First-principles data

trigonal Ca₂PbCl₆ in P3̄1m, trigonal, P3̄1m ordering, 33% unlike pairs; r2SCAN (remark: doubtful: it includes the strain energy of another functional's geometry); formation energy per atom -2.2 eV atom⁻¹
HfCr3N2 in P4mm; r²SCAN+SOC (remark: doubtful); theoretical band gap 0.0 eV
Ir3Se2Te4 in C2/m, +1.5% uniaxial strain along [100]; r2SCAN; cell volume per atom 23 Å^3/atom
Y4Al5Zn in Amm2; r2SCAN; longest Al bond length in the first coordination shell 2.652 Å
rhombohedral Mg₂YAsO₆ in R3, rhombohedral, R3 ordering, 23% unlike pairs; LDA (remark: doubtful: it includes the strain energy of another functional's geometry); formation energy per atom -2.7 eV atom⁻¹
orthorhombic Na₂H₁₁PO₈ in Pmn2₁, orthorhombic, uniaxial strain ∥ [100]: +1.5%; r²SCAN+D3(BJ); cell length a 7.168 Å; lattice parameter b 6.367 Å; lattice parameter c 8.960 Å; ρ_calc 1.754 g/cm³; mean distance to the closest neighbouring atom 1.216 Å; minimum distance from H to its nearest neighbors 0.976 Å; vs experiment: Na2H11PO8 (Pmn21): a = 7.19, b = 6.447, c = 9.23 Å (diffraction, on the paper's own axes)
monoclinic C₆H₆S₆ in P2₁/c, monoclinic, under 4.5 GPa pressure; r²SCAN+D3(BJ); average electron effective mass 1.37 m₀
triclinic PN₂F₅ in P1, triclinic; r²SCAN+D4 (remark: doubtful); average electron effective mass 2.89 m₀
monoclinic RbCaVI₂Cl₄ in C2, monoclinic, magnetic ordering: ferromagnetic; PBEsol; formation energy per atom -1.6 eV atom⁻¹
tetragonal PuPt₃ in P4/mmm, tetragonal; HSE06 (remark: not the ground state); net magnetization 0.0 Bohr magnetons per atom
HCoOCl in P63mc, spins parallel; AM05; largest local magnetic moment (spin contribution) 2.477 Bohr magnetons
trigonal LiGaPb₂O₆ in P3̄1m, trigonal; PBEsol; formation energy per atom -1.2 eV atom⁻¹
MnTe2 in R-3m; LDA (remark: doubtful: it includes the strain energy of another functional's geometry); formation energy per atom 0.0 eV atom⁻¹; vs experiment: MnTe2 (cubic, Pa-3): formation enthalpy -123.4 kJ/mol (298 K)
triclinic C₁₄H₁₂Cl₆Si₂ in P1̄, triclinic, under 1 GPa pressure; PBEsol+D3(BJ); theoretical band gap 4.0 eV
monoclinic ordered In₀.₅Al₁.₅S₀.₅Te₂.₅ in Cm, monoclinic, with the lattice vectors of InSb₃STe₅; rVV10; Poisson's ratio νH in the Hill approximation 0.263
trigonal Ga₂Al₄As₅P in P3m1, trigonal; LDA (VWN); theoretical lowest direct bandgap 0.909 eV
UCdO4 in R-3m, +4.5% biaxial strain in the (0001) plane, other dimensions held; r2SCAN; low-frequency dielectric constant 31
cubic Zr₂Ru₆C in Fm3̄m, cubic; AM05 (remark: doubtful: it includes the strain energy of another functional's geometry); formation energy per atom -0.3 eV atom⁻¹
orthorhombic Fe₂Co₃Pt₂Ni in Pmm2, orthorhombic; PBEsol; formation energy per atom 0.0 eV atom⁻¹
trigonal HgZn₅Se₄Te₂ in P31m, trigonal; SevenNet-l3i5 (machine-learned potential); second-order elastic constant C44 16.06 GPa; Poisson's ratio νH in the Hill approximation 0.333; polycrystalline longitudinal sound velocity 3.611 km s⁻¹; aggregate shear-wave velocity VS 1.807 km s⁻¹; Debye temperature from elastic constants 201.9 K
La2Si2O7 in P21; r2SCAN; cell volume per atom 12 Å^3/atom; vs experiment: La2Si2O7 (P-1): volume 13.17 Å³/atom (diffraction)
cubic Mg₂RuH₆ in Fm3̄m, cubic, under 3 GPa pressure; r²SCAN-L; average electron effective mass 0.75 m₀
tetragonal Fr₂CuCl₅ in P4/mmm, tetragonal, (001) biaxial strain, ε∥ = +1.5%, ε⊥ = 0; HSE06 (remark: doubtful: the k-mesh, or the interpolation on it, may be too coarse); largest local magnetic moment (spin contribution) 0.658 Bohr magnetons
hexagonal Pt₂SnSi₂ in P6₃/mmc, hexagonal; MACE-MPA-0 (machine-learned potential); second-order elastic constant C44 50.95 GPa; Poisson's ratio νH in the Hill approximation 0.377; polycrystalline longitudinal sound velocity 4.342 km s⁻¹; aggregate shear-wave velocity VS 1.929 km s⁻¹; Debye temperature from elastic constants 248.0 K